crystal	space group	theory	result	experiment
hexagonal Cs6 S4 Si1	No. 186	GGA-PBEsol	net moment 0.00 μB per atom	-
cubic Sc2O3	Ia-3	r²SCAN	bulk modulus 182 GPa	bulk modulus = 189 GPa (powder, equation of state)
monoclinic Cu2 Ga2 S1 Se3	No. 5	r2SCAN+rVV10	net moment 0.00 μB per atom	-
orthorhombic B6 Ta5	No. 65	the Boltzmann equation for a metal (r2SCAN, scaled by Ziman's formula, with PBEsol's spin-orbit correction)	phonon-limited resistivity at 77 K by Ziman's formula in r2SCAN, with any correction for spin-orbit coupling 1.42 μΩ cm	-